DFT results

| crystal | space group | system | method | remark | result | measured |
|---|---|---|---|---|---|---|
| C | Fd-3m | (110) surface plane, 5.0 Å layer with hydrogen surface passivation | DFT-LDA | - | calculated smallest valence-to-conduction band gap at the same k-point 3.018 eV | bulk C (diamond, Fd-3m): smallest direct gap 7.3 eV (298 K) |
| ZrO2 | Pca2_1 | (100) surface plane, film thickness 5.3 Å | HSE06@PBE | doubtful: the cells may differ in a second way, such as a distortion that only some of them made, so their differences needn't come from the stated change | calculated smallest valence-to-conduction band gap at the same k-point 5.628 eV | bulk ZrO2 (monoclinic, P21/c): smallest direct gap 5.3 eV (electron energy loss spectroscopy) |
| PdAu2In3 | Cmmm | Pt_Pd center, 1 in every 6 substituted | r²SCAN | doubtful: it includes the strain energy of another functional's geometry | substitution energy E_sub 0.25 eV | - |
| ordered Ge0.8Si0.2 | C2/m | (100) surface plane, 5.7 Å layer with hydrogen surface passivation | DFT-LDA | - | electron affinity 3.50 eV | - |